DFT results

- orthorhombic magnesium orthovanadate (Mg₃V₂O₈) in Cmce, #64: v2-sregTM computed widest band gap in the vicinity of the Fermi level 3.520 eV, computed highest occupied to lowest unoccupied eigenvalue gap 3.520 eV [experimental value: optical gap 3.85 eV (fundamental absorption boundary, optical absorption)]
- monoclinic Sr₃V₂AsO₇ in Cm, #8, middle pair: HSE06 hybrid DFT computed widest band gap in the vicinity of the Fermi level 0.635 eV, computed highest occupied to lowest unoccupied eigenvalue gap 0.000 eV, net magnetic moment of the simulation cell (spin only) 2 μ_B, maximum local spin moment 0.511 μ_B
- Ga5Al2As3Sb4 in Imm2, Sn substituting for Ga (next to 3 As and 1 Sb), 1 in 10: HSE06 hybrid DFT computed widest band gap in the vicinity of the Fermi level 0.324 eV, computed highest occupied to lowest unoccupied eigenvalue gap 0.000 eV
- gamma-gallium monoselenide, In atom occupying a Ga lattice site (site 2 of 2), 1 out of 14: HSE06+D3(BJ) computed widest band gap in the vicinity of the Fermi level 1.788 eV, computed highest occupied to lowest unoccupied eigenvalue gap 1.788 eV [experimental value: undoped GaSe (R3m): band gap 2.1 eV (Photoluminescence)]
- β-bismuth orthoniobate, Pt atom occupying a Nb lattice site (site 1 of 2), 1 out of 4: HSE06 hybrid DFT computed widest band gap in the vicinity of the Fermi level 2.421 eV, computed highest occupied to lowest unoccupied eigenvalue gap 0.000 eV [experimental value: BiNbO4 (P-1): optical gap 3.36 eV (at an unstated temperature, by diffuse reflectance, on a polycrystal)]
- InWO4F in C2/m: mBEEF computed widest band gap in the vicinity of the Fermi level 4.963 eV, computed highest occupied to lowest unoccupied eigenvalue gap 4.963 eV
- In3AlP2As2 in C2, neutral Al-on-As antisite, 32-atom cell: HSE03 (remark: doubtful) computed widest band gap in the vicinity of the Fermi level 0.525 eV, net magnetic moment of the simulation cell (spin only) 0.000 μ_B
- rhombohedral strontium orthovanadate (Sr₃V₂O₈) in R3̄m, #166, Ti atom occupying a Sr lattice site (10-fold site), 1 out of 6: DD-r2SCANH (remark: doubtful) computed widest band gap in the vicinity of the Fermi level 3.559 eV [experimental value: undoped Sr3V2O8 (rhombohedral, R-3m): optical gap 3.85 eV (fundamental absorption boundary, optical absorption)]